First-principles data

* tetragonal SrPd3As in P4/nmm: r2SCAN volume 20 Å³/atom
* orthorhombic Ba5PuN4H2 in Amm2: r2SCAN volume 23 Å³/atom
* tetragonal PaCl4 in I4_1/a: r2SCAN+rVV10 volume 26 Å³/atom; vs lab value: PaCl4 (I41/amd): volume 26.25 Å³/atom (diffraction)
* orthorhombic PbSn3Po4 in Cmmm: r2SCAN+rVV10 volume 34 Å³/atom
* triclinic RbPuSn2Br8 in P-1: r2SCAN+rVV10 volume 35 Å³/atom
* hexagonal Sr3Co(CN)3 in P6_3/m: r2SCAN volume 18 Å³/atom
* C24H34N2O2Si2 in P-1: r2SCAN+rVV10 volume 9 Å³/atom
* In8GaBi6 in R-3: r2SCAN+rVV10 volume 31 Å³/atom
* rhombohedral Cs3Ac3PuS8 in R-3m: r2SCAN+rVV10 volume 36 Å³/atom
* triclinic La4CuZnRh2O12 in P-1: r2SCAN+U volume 12 Å³/atom
* cubic inverse Heusler Mn2RhSn in F-43m: r2SCAN volume 16 Å³/atom
* rhombohedral Tl2PtU3O12 in R-3m: r2SCAN volume 18 Å³/atom
* monoclinic RbPbCuBr4 in P2_1/m: r2SCAN+rVV10 volume 30 Å³/atom
* tetragonal RhIr2Pt in P4mm: r2SCAN volume 14 Å³/atom
* hexagonal BaMg3Au2 in P6/mmm: r2SCAN volume 24 Å³/atom
* Ca2N2Cl in C2/c: r2SCAN volume 17 Å³/atom